Calculated properties

## ZnCdSn2O6 (space group No. 146)
HSE06@PBE results
calculated band gap: 2.6 eV

## Li2RhScO4 (space group No. 164), on the lattice of Li2RhAlO4
PBEsol results
electron effective mass: 0.82 m₀

## Sn3GeS2Se6 (space group No. 164), +1.6% biaxial strain in the (0001) plane, other dimensions held
PBE+D3(BJ) results
total energy per atom referenced to zero strain: 5.130 meV/atom
mean biaxial stress (tension positive): 2.120 GPa

## CaBrCl (space group P2/m), -2.4% biaxial strain in the (001) plane
HSE06 results
calculated lowest direct band-gap energy E_dir: 6.176 eV

## Ni4MgSi (space group No. 187)
SevenNet-l3i5 (machine-learned potential) results
remark: without LO-TO splitting
top zone-centre optical mode: 368 cm⁻¹

## SiO2 (space group No. 180)
vdW-DF-cx results
V/N: 14 Å3/atom
experiment: volume = 13.23 Å³/atom (diffraction)

## GeHf2N4 (space group No. 160)
rev-vdW-DF2 results
electron effective mass: 0.16 m₀

## NbMo3S7Se (space group No. 156), -1% biaxial strain in the (0001) plane
GFN1-xTB (tight binding) results
remark: doubtful: it relaxed to a cell whose proportions differ from the given one's by over 8%
density of states within about 0.4 eV of the Fermi energy: 0.255 states/eV per atom
total energy per atom referenced to zero strain: 1.750 meV/atom
mean biaxial stress (tension positive): -1.767 GPa

## ZnHgBr4, two-dimensional (2D) nanosheet
WC results
formation enthalpy: -0.8 eV atom⁻¹

## GaAs
PBE results
formation enthalpy: -0.4 eV atom⁻¹
experiment: formation enthalpy = -87.7 kJ/mol (298 K, tin solution calorimetry)

## TaTi3Si3Ge (space group No. 25), -2.4% biaxial strain in the (001) plane
AM05 results
density of states within about 0.2 eV of the Fermi energy: 0.542 states/eV per atom

## HfTiO4 (space group No. 11), at 6 GPa
PBE results
longest O bond length in the first coordination shell: 2.274 angstrom
ΔV/V_0: -3.749 %

## AgF (space group No. 221), +2% biaxial strain in the (001) plane
PBEsol results
remark: without LO-TO splitting
top zone-centre optical mode: 149 cm⁻¹
experiment: unstrained AgF (NaCl structure, Fm-3m): zone-centre TO phonon = 5.1 THz

## HfFe6Ge6 (space group P6/mmm), spins alternating (0001) planes
PBEsol results
V/N: 13 Å3/atom
experiment: HfFe6Ge6 (P6/mmm): volume = 13.48 Å³/atom (diffraction)

## W4Nb (space group No. 166)
PET-OMAD-S (machine-learned potential) results
V/N: 16 Å3/atom

## Ag2CuSn (space group No. 119)
AM05 results
remark: doubtful
⟨v_F⟩: 9.583 10⁵ m/s

## ZrTiCo2P2 (space group No. 115)
LDA results
remark: without LO-TO splitting
top zone-centre optical mode: 402 cm⁻¹

## Be2TaScGa2 (space group No. 164), at 4 GPa
PBEsol results
density of states within about 0.2 eV of the Fermi energy: 0.377 states/eV per atom

## L12 PtCu3
r2SCAN results
V/N: 12 Å3/atom

## CdAl3 (space group No. 187)
LDA results
minimum optical phonon frequency ω_min at the Γ point (imaginary modes negative): 58.48 cm⁻¹

## MgZn5S3Se3 (space group P3m1)
SevenNet-0 (machine-learned potential) results
remark: without LO-TO splitting
top zone-centre optical mode: 322 cm⁻¹

## CdZnO2 (space group No. 123)
PBE+D3(BJ) results
V/N: 12 Å3/atom

## AgO4I (space group No. 121)
vdW-DF-C09 results
minimum optical phonon frequency ω_min at the Γ point (imaginary modes negative): 77.48 cm⁻¹

## Ge2Si3C3Sn2 (space group P3m1)
rev-vdW-DF2 results
V/N: 16 Å3/atom